A neutral Si vacancy in Ba₂PtSi (space group R3m) (28-atom cell, chemical potentials of the pure elements) was studied in PBEsol, where its formation energy equals 1.6 eV. GaGeLaZn₂ (space group Imm2) was studied in PET-MAD-S 1.6 (machine-learned potential), where its bulk modulus equals 72 GPa. Within LDA, Ag2CuSbSe4 (space group I-42m) is found to have a density of states within about 0.4 eV of the Fermi level of 0.378 states/eV per atom. Within MACE-MPA-0 (machine-learned potential), ordered Ba₀.₂₅Sr₀.₇₅Au₂AlSn (space group I4mm) is found to have a volume of 24 Å³ per atom. Within PET-OMAD-S (machine-learned potential), the (112̄0) surface plane of AuPd₂Te₆ (space group P3̄1m) (film thickness 14.2 Å) is found to have a surface energy of 0.4 J/m². The (010) surface plane of LiSe₂TlZn (space group C2/m) (film thickness 6.2 Å) was studied in HSE06, where its surface energy equals 0.3 J/m². The (100) surface plane of Ga₃La (space group C2/m) (film thickness 10.9 Å) was studied in r2SCAN+SOC, where its density of states within about 0.2 eV of the Fermi level equals 0.337 states/eV per atom. Within SCAN, the (110) surface of SrCaAg (space group I4mm) (10.7 Å film) is found to have a work function of 2.7 eV. Within BEEF-vdW, ordered Cd₀.₇₅Zn₀.₂₅S₀.₂₅Te₀.₅Se₀.₂₅ (space group Pm) is found to have a transverse speed of sound in a polycrystal of 1.603 km/s and an elastic Debye temperature of 170.5 K. Co₂Cu₆Pd₃Pt₅ (space group P1) was studied in EAM (force field), where its elastic Debye temperature equals 275.5 K. Al8C2S5O3 (space group P1) was studied in HSE06, where its calculated band gap equals 3.9 eV. Within r2SCAN, the (11-20) surface of NiAl (space group P3m1) (4.1 Å film) is found to have a work function of 4.4 eV. Experiment gives NiAl (CsCl structure (B2), Pm-3m) a work function of 4.81 eV ((110) face, photoemission low-energy cutoff).